Computed values

RS-DDH gives orthorhombic LaScO3 (-0.8% (001) biaxial strain) a theoretical VBM–CBM gap of 6.29 eV. Experimentally, unstrained LaScO3 (Pnma) has a band gap of 6.0 eV (onset of optical conductivity).
HSE06 gives chalcopyrite MgSiAs2 [I-42d] (-3% biaxial strain in the (001) plane) a theoretical VBM–CBM gap of 2.13 eV. Experiment gives unstrained MgSiAs2 (I-42d) an optical gap of 1.83 eV (at an unstated temperature).
WC predicts that Hf3Al2B4 [R32] has a theoretical VBM–CBM gap of 0.00 eV.
optB88-vdW predicts that Ti3FeRh2 [P4/mmm, No. 123] (at the lattice parameters of Zr3FeRh2) has a theoretical VBM–CBM gap of 0.00 eV.
LDA predicts that CsLiMgTe2 [I-4m2, No. 119] has a theoretical VBM–CBM gap of 2.23 eV.
evGW0@r²SCAN predicts that LaScGe2O7 [C2, No. 5] has a theoretical VBM–CBM gap of 6.61 eV.
HISS predicts that Pb5S2Se2Te [R3m, No. 160] has a theoretical VBM–CBM gap of 0.94 eV.
LDA predicts that KNi2Se2 [I4/mmm, No. 139] has a theoretical VBM–CBM gap of 0.00 eV. When KNi2Se2 (I4/mmm) is measured, the band gap is 0 eV (metallic, no gap).